DFT results

formula; space group; case; method; remark; calculated smallest valence-to-conduction band separation at the same k-point [eV]; lab value
chalcopyrite CuInS2; I-42d; on the r2SCAN structure; CAM-B3LYP; -; 3.80; band gap 1.53 eV (chalcopyrite, 300 K)
antifluorite Na2O; -; -; r²SCAN; -; 2.53; -
Gd3Ga5O12; Ia-3d, No. 230; structure from r2SCAN relaxation; B3LYP; -; 5.51; band gap 5.7 eV (garnet, 298 K)
C40 CrSi2; P6222, No. 180; -; PBE0; -; 2.33; smallest direct gap 0.67 eV (optical absorption)
cubic Dy2O3; -; structure from r2SCAN relaxation; HSE; 4f levels left out; 5.51; band gap 5.0 eV
K3Cu3Th2S7; Cmcm, No. 63; -; r2SCAN0; -; 3.30; optical gap 2.49 eV (at an unstated temperature, by optical spectroscopy)
2H-WSe2; -; -; revPBE+D3; -; 1.62; smallest direct gap 1.71 eV (2H, 77 K, A exciton transition energy, exciton binding not added)
K2Au2SnS4; P-1, No. 2; -; HSE06+D3; -; 3.02; -
BaCuSeF; P4/nmm, No. 129; -; r²SCAN; -; 1.73; band gap 3.0 eV (optical measurement)
Cs2HgSe2; Pbam, No. 55; -; AM05; -; 1.97; optical gap 3.0 eV (at an unstated temperature, by diffuse reflectance, on a powder)
Rb2In2(Te4O10)(TeO3)2; P-1; -; GGA-PBE; -; 3.05; -
orthorhombic SiP; Cmc21; -; HSE; -; 2.42; band gap 1.71 eV
KB3O5; P21/c, No. 14; -; HSE06+D3; -; 7.08; -
tetragonal BiOCl; -; geometry optimized at the r²SCAN+rVV10 level; DD-r2SCANH with spin-orbit coupling; -; 4.26; smallest direct gap 3.5 eV (298 K, optical absorption)
alpha-CdSO4; Pmn21; -; HSE; -; 5.44; -
BaCuTeF; P4/nmm, No. 129; structure from r2SCAN relaxation; CAM-B3LYP; -; 4.54; band gap 2.3 eV